- Cs2NaAmF6 (space group Fm-3m, #225): DFT-r2SCAN volume per atom 19.3 Å³ per atom
- Ta5Rh4Ir (space group P4/mmm, #123): DFT-r2SCAN volume per atom 15.7 Å³ per atom
- CuMgGeO4 (space group Imma): r2SCAN+U volume per atom 10.4 Å³ per atom
- TaSb2 (space group C2/m): DFT-r2SCAN volume per atom 22.7 Å³ per atom
- MnRh4Zn2Sn (space group P4/mmm): DFT-r2SCAN volume per atom 14.3 Å³ per atom
- CaAuAl4 (space group Cmcm, #63): DFT-r2SCAN volume per atom 19.2 Å³ per atom
- Li7NpO6 (space group R3): r2SCAN+U volume per atom 10.1 Å³ per atom
- FeRhPt3 (space group Cmcm): DFT-r2SCAN volume per atom 14.5 Å³ per atom
- Y2ScAlO6 (space group P21/c): DFT-r2SCAN volume per atom 11.2 Å³ per atom
- Hf3NbCo8 (space group R3m): DFT-r2SCAN volume per atom 13.5 Å³ per atom
- SrLa3 (space group P4/mmm, #123): DFT-r2SCAN volume per atom 41.1 Å³ per atom
- Ni6ZnSb (space group P-6m2, #187): DFT-r2SCAN volume per atom 11.8 Å³ per atom
- NH4FeMo2O8 (space group Pnma): r2SCAN+U volume per atom 11.5 Å³ per atom [measured: volume 11.49 Å³/atom (293 K, diffraction)]
- CsZnIn2Cl5 (space group I4/mcm, #140): r2SCAN+rVV10 volume per atom 28.6 Å³ per atom
- LuNpO4 (space group P4/mmm): DFT-r2SCAN volume per atom 12.2 Å³ per atom
- C4H12AgNS5 (space group Cc, #9): r2SCAN+rVV10 volume per atom 12.2 Å³ per atom
- Hf3Pt2Al4 (space group C2/m): DFT-r2SCAN volume per atom 17.2 Å³ per atom
- UMoO5 (space group Pcca, #54): r2SCAN+U volume per atom 14.0 Å³ per atom [measured: volume 13.80 Å³/atom (293 K, diffraction)]
- Na3As (space group P63cm, #185): DFT-r2SCAN volume per atom 24.7 Å³ per atom [measured: Na3As (P63/mmc): volume 25.17 Å³/atom (diffraction)]
- LiHgCdF6 (space group P312, #149): DFT-r2SCAN volume per atom 13.4 Å³ per atom
- Y3Au4Ge2 (space group C2/m, #12): DFT-r2SCAN volume per atom 21.2 Å³ per atom
- SmCoB5O10 (space group P21/c, #14): r2SCAN+U volume per atom 9.1 Å³ per atom [measured: volume 9.06 Å³/atom (diffraction)]
- CaCe2PN5 (space group I4/mcm, #140): DFT-r2SCAN volume per atom 13.0 Å³ per atom
- InTc3O12 (space group R3c, #161): DFT-r2SCAN volume per atom 19.8 Å³ per atom